Computed values

Crystal	Symmetry	Method	Cell volume per atom [Å^3/atom]	experimental value
WHfTiO6	P312	HISS	11.1	-
rock-salt ZnO	Fm-3m	vdW-DF-C09	9.8	ZnO (P63mc): volume = 11.90 Å³/atom (293 K, diffraction)